Calculated properties

Q: What does PBEsol give for InGaZnO₄ (IGZO) (R3m) (+0.75% uniaxial strain parallel to [11̄00]) (remark: doubtful)?
A: The mean electronic dielectric constant ε_∞ is 4.635 and the orientationally averaged refractive index in the long-wavelength limit is 2.153.
As measured, unstrained InGaZnO4 (phase not stated) has an electronic permittivity of 3.6.

Task: estimate the HSE06 result for AlSb (P63/mmc) (-2% biaxial strain in the (0001) plane) (remark: without LO-TO splitting).
Answer: ω_max(Γ) 231 cm⁻¹
Measurements on unstrained AlSb (F-43m) find a highest zone-centre phonon of 319 cm⁻¹ (infrared reststrahlen reflectivity).

Q: What does PET-OMAD-S (machine-learned potential) give for ScMgRbCl₆ (P312)?
A: The lowest optical phonon frequency at Γ (imaginary shown as negative) is 52.05 cm⁻¹.

Task: estimate the PBEsol result for ScWN3 (P21/m).
Answer: V/N 13 Å3/atom

Q: What does WC give for MgNa₂Cl₄ (Cmmm)?
A: The heat of formation is -1.9 eV/atom.

Task: estimate the TPSSh result for SbBr₃ (antimony tribromide) (P1̄).
Answer: calculated minimum direct band gap 2.774 eV

Task: estimate the PBEsol result for Au₂CaBaP₂ (P3̄m1).
Answer: heat of formation -0.9 eV/atom

Q: What does PBEsol+DMFT give for VNb (Cmmm)?
A: The largest lasting magnetic moment of any d shell in the paramagnetic regime is 0.423 μB, the largest instantaneous d-shell magnetic moment is 1.933 μB and the quasi-particle mass in units of the bare band mass is 1.319.

Task: estimate the PET-OMat-S (machine-learned potential) result for InCuNi (F4̄3m).
Answer: v_L (polycrystal) 3.805 km/s, transverse sound velocity v_t of the polycrystalline aggregate 1.338 km/s and Debye characteristic temperature from elastic data 176.7 K

Q: What does r2SCAN give for CGe₁₃ (I4̄m2)?
A: The V/N is 21 Å3/atom.

Task: estimate the HSE06 result for Sc₂Si (P6̄2m).
Answer: calculated band gap E_g 0.0 eV

Task: estimate the PBEsol result for AlMg₄ (Immm).
Answer: mean density of states in a window of roughly ±0.2 eV centred on E_F 0.403 states/eV per atom, Voigt–Reuss–Hill shear modulus 24.53 GPa, isotropic Young's modulus in the Voigt–Reuss–Hill (VRH) scheme 61.95 GPa, Hill-averaged Poisson ratio 0.263, v_L (polycrystal) 6.243 km/s and transverse sound velocity v_t of the polycrystalline aggregate 3.543 km/s